Calculated properties

* bct elemental tin (space group I4/mmm): DFT-LDA atomic volume 25.7 Å^3/atom [experiment: volume 29.51 Å³/atom (diffraction)]
* InGa2N2As (space group P3m1): DFT (PBEsol) atomic volume 16.2 Å^3/atom
* AlTaO4 (space group Cmc21), +1.5% biaxial strain in the (001) plane: MACE-MPA-0 (machine-learned potential) atomic volume 12.4 Å^3/atom [experiment: unstrained AlTaO4 (C2/m): volume 11.73 Å³/atom (diffraction)]
* Mg3Se2Te (space group P3m1): DFT-LDA atomic volume 28.2 Å^3/atom
* α-zirconium chloronitride: rVV10 atomic volume 19.8 Å^3/atom [experiment: ZrNCl (R-3m): volume 17.29 Å³/atom (diffraction)]
* wurtzite cadmium(II) telluride (space group P63mc): DFT (PBE) atomic volume 36.2 Å^3/atom [experiment: CdTe (F-43m): volume 34.01 Å³/atom (diffraction)]
* NiB (nickel monoboride) (space group P63/mmc): LAK atomic volume 8.7 Å^3/atom [experiment: NiB (Cmcm): volume 8.02 Å³/atom (diffraction)]
* SnO (tin(II) oxide) (space group Cmc21): PBE+D3(BJ) atomic volume 17.5 Å^3/atom [experiment: volume 19.88 Å³/atom (diffraction)]
* AgZnBiS4 (space group I-4), at 0.5 GPa: PET-MAD-S 1.6 (machine-learned potential) atomic volume 25.1 Å^3/atom
* MnFe3 (space group P4/mmm), +2% biaxial strain in the (110) plane: MEAM (force field) atomic volume 12.1 Å^3/atom
* CsCl-type ZrRu: PET-OMAD-S (machine-learned potential) atomic volume 16.8 Å^3/atom [experiment: volume 17.21 Å³/atom (diffraction)]
* AlGa5P3As3 (space group Pm), ε_biax = +2.4% in the (010) plane: GFN1-xTB (tight binding) atomic volume 23.7 Å^3/atom
* ordered K0.8Na0.2Cl (space group I4/m): MACE-MPA-0 (machine-learned potential) atomic volume 31.0 Å^3/atom
* GaAlN2 (space group P3m1), -2% biaxial strain in the (0001) plane: r2SCAN meta-GGA atomic volume 10.6 Å^3/atom
* anti-rutile dititanium nitride, ε_biax = -1.6% in the (001) plane: MACE-MPA-0 (machine-learned potential) atomic volume 12.0 Å^3/atom [experiment: unstrained Ti2N (P42/mnm): volume 12.37 Å³/atom (diffraction)]
* PtBi2 (platinum dibismuthide) (space group P31m), ε_biax = -3% in the (0001) plane: DFT-LDA atomic volume 24.6 Å^3/atom [experiment: unstrained PtBi2 (Pa-3): volume 25.08 Å³/atom (diffraction)]
* rock-salt InSb (space group Fm-3m): DFT (PBE) atomic volume 29.0 Å^3/atom [experiment: InSb (F-43m): volume 33.98 Å³/atom (diffraction)]
* NiSi (nickel monosilicide) (space group Pmmn), ε_biax = +1.2% in the (100) plane: DFT (PBEsol) atomic volume 11.3 Å^3/atom [experiment: unstrained NiSi (Pnma): volume 12.09 Å³/atom (diffraction)]
* ZnO (zinc monoxide), ε_biax = -0.8% in the (0001) plane: SevenNet-l3i5+D3(BJ) (machine-learned potential) atomic volume 12.1 Å^3/atom [experiment: unstrained ZnO (P63mc): volume 11.90 Å³/atom (293 K, diffraction)]
* GeSi3O8 (space group P3), at 1.5 GPa: DFT (PBEsol) atomic volume 15.6 Å^3/atom
* Ni3CoSi8 (space group C2/m), under uniaxial strain of +0.5% in the [010] direction: DFT (PBEsol) atomic volume 12.8 Å^3/atom
* ordered Ba0.5Ca0.5TiO3 (space group P4/mmm), ε_biax = -1.2% in the (110) plane: PET-OMat-S (machine-learned potential) atomic volume 12.2 Å^3/atom
* HgSnSeTe (space group R3m): PET-OMAD-S (machine-learned potential) atomic volume 26.4 Å^3/atom
* AlB3N4 (space group Imm2), under 2 GPa pressure: PBE+D3(BJ) atomic volume 9.4 Å^3/atom
* Al3Ta2C4 (space group P63/mmc), ε_biax = -2% in the (11-20) plane: DFT (PBEsol) atomic volume 10.8 Å^3/atom
* NiAg3B2O6 (space group P21/c): PBE+U atomic volume 11.9 Å^3/atom
* Heusler Ga2IrLi, ε_biax = +1.5% in the (001) plane: DFT (PBEsol) atomic volume 13.8 Å^3/atom [experiment: unstrained Ga2IrLi (Fm-3m): volume 13.53 Å³/atom (diffraction)]
* SnHfO4 (space group P-3m1): PBE+D3(BJ) atomic volume 13.9 Å^3/atom
* ordered GeS0.25Se0.75 (space group Pm), ε_biax = -1% in the (001) plane: rev-vdW-DF2 atomic volume 22.4 Å^3/atom
* rock-salt tin antimonide, under uniaxial strain of -0.5% in the [001] direction: SCAN atomic volume 28.6 Å^3/atom [experiment: unstrained SnSb (Fm-3m): volume 28.79 Å³/atom (diffraction)]
* AgInBr2 (space group R3m), under 4 GPa pressure: PET-OMat-S (machine-learned potential) atomic volume 29.5 Å^3/atom
* SrTiO2Se (space group Pmm2): DFT-LDA atomic volume 16.7 Å^3/atom